Computed values

PBE run on NaAsCO (R3m, no. 160) (remark: doubtful: it relaxed to a cell whose proportions differ from the given one's by over 8%) finished: calculated electronic band gap = 2.78 eV
GW (G0W0 from PBE) run on HfPtSi (F-43m, no. 216), ε_biax = +2.4% in the (001) plane, all other strains zero finished: calculated electronic band gap = 1.46 eV
PBEsol run on YGaN2 (P3m1, no. 156), biaxially strained by -2.25% in the (11-20) plane finished: calculated electronic band gap = 0.81 eV
GW (G0W0 from PBE) run on SrS (Fm-3m), on the lattice of CaS finished: calculated electronic band gap = 3.27 eV; vs experiment: unstrained SrS (rock salt, Fm-3m): band gap 4.3 eV (indirect)
PBE+D2 run on wurtzite AlN (P63mc, no. 186) finished: calculated electronic band gap = 4.18 eV; vs experiment: band gap 6.3 eV (2H wurtzite, direct)
HSE06@PBE run on zinc-blende GaP (F-43m) finished: calculated electronic band gap = 2.26 eV; vs experiment: band gap 2.25 eV (p-type)
PBEsol run on NbMoSiC (P-6m2, no. 187), fixed NbMoAlC cell finished: calculated electronic band gap = 0.00 eV
HSE06@PBE run on TlInS2-II finished: calculated electronic band gap = 1.03 eV; vs experiment: TlInS2 (monoclinic layered, C2/c): band gap 2.23 eV (300 K, optical measurements)
PBE0@PBE run on cristobalite-like BPO4, 1.5 GPa finished: calculated electronic band gap = 10.31 eV
PBEsol run on HAlO2 (Pmn21), -1.5% biaxial strain in the (001) plane finished: calculated electronic band gap = 6.41 eV
r2SCAN+rVV10 run on Sr2YTaO6 (I4/m, no. 87) finished: calculated electronic band gap = 4.42 eV; vs experiment: Sr2YTaO6 (P21/c): band gap 4.7 eV (powder, diffuse reflectance)
PBE run on niccolite (NiAs), biaxially strained by -1% in the (11-20) plane finished: calculated electronic band gap = 0.00 eV; vs experiment: unstrained NiAs (niccolite, P63/mmc): band gap 0 eV (metallic, no gap)
r2SCAN run on YTe (P-6m2, no. 187), fixed ZrTe cell finished: calculated electronic band gap = 0.00 eV; vs experiment: unstrained YTe (Fm-3m): band gap 0 eV (a metal, no gap)
optB88-vdW run on Li2PtGa (F-43m, no. 216) finished: calculated electronic band gap = 0.00 eV
mBJ run on sphalerite (ZnS) finished: calculated electronic band gap = 3.79 eV; vs experiment: band gap 3.66 eV (zincblende, 300 K, direct)
GW (G0W0 from PBE) run on SrAlSiH (P3m1, no. 156), biaxially strained by -2.25% in the (0001) plane finished: calculated electronic band gap = 1.06 eV; vs experiment: unstrained SrAlSiH (P3m1): band gap 0.63 eV (powder, optical absorption)
HSE06@PBE run on dolomite CaMgC2O6 finished: calculated electronic band gap = 7.22 eV
LDA run on Sc2AlN3 (P-3m1) finished: calculated electronic band gap = 0.20 eV
GW (G0W0 from PBE) run on ordered Sc0.5Ga0.5N (R-3m, no. 166), 16 GPa finished: calculated electronic band gap = 2.56 eV
PBEsol run on AlIn2N2P (I-4m2, no. 119) finished: calculated electronic band gap = 0.00 eV
r2SCAN run on VWCS (R3m, no. 160) finished: calculated electronic band gap = 0.00 eV
HSE06@PBE run on wurtzite MgSe (P63mc, no. 186) finished: calculated electronic band gap = 3.57 eV; vs experiment: MgSe (zinc blende, F-43m): band gap 4.05 eV (300 K)
PBEsol+SOC run on TaMo (Pm-3m, no. 221), fixed WMo cell finished: calculated electronic band gap = 0.00 eV
PBE run on ordered GaP0.5Sb0.5 (P-4m2, no. 115), fixed In2PSb cell finished: calculated electronic band gap = 0.00 eV
GW (G0W0 from PBEsol) run on cubic BaF2 finished: calculated electronic band gap = 9.77 eV; vs experiment: band gap 10.5 eV
PBEsol run on MAX-phase Ti2AlN finished: calculated electronic band gap = 0.00 eV; vs experiment: band gap 0 eV (MAX phase, a metal, no gap)
revPBE+D3(BJ) run on B3 AlSb finished: calculated electronic band gap = 1.34 eV; vs experiment: band gap 1.6 eV
PBEsol run on Li2CaGeO4 (I-42m, no. 121), biaxially strained by +1.5% in the (001) plane finished: calculated electronic band gap = 4.13 eV
PBE run on tetragonal SiS2 (I-42d, no. 122) finished: calculated electronic band gap = 3.25 eV
GW (G0W0 from PBE) run on berndtite (SnS2) (P-3m1, no. 164), ε_biax = +2% in the (0001) plane, all other strains zero finished: calculated electronic band gap = 1.80 eV; vs experiment: unstrained SnS2 (CdI2 type, P-3m1): band gap 2.22 eV (single crystal, 300 K, indirect, allowed transitions, optical absorption)
SCAN run on cubic InP (F-43m, no. 216), uniaxial ε_[111] = -1.5%, ε_⊥ = 0 finished: calculated electronic band gap = 1.01 eV; vs experiment: unstrained InP (F-43m): band gap 1.34 eV (298 K)
PBE0 run on marcasite-type FeP2 (Pnnm, no. 58) finished: calculated electronic band gap = 2.26 eV; vs experiment: band gap 0.4 eV (C18)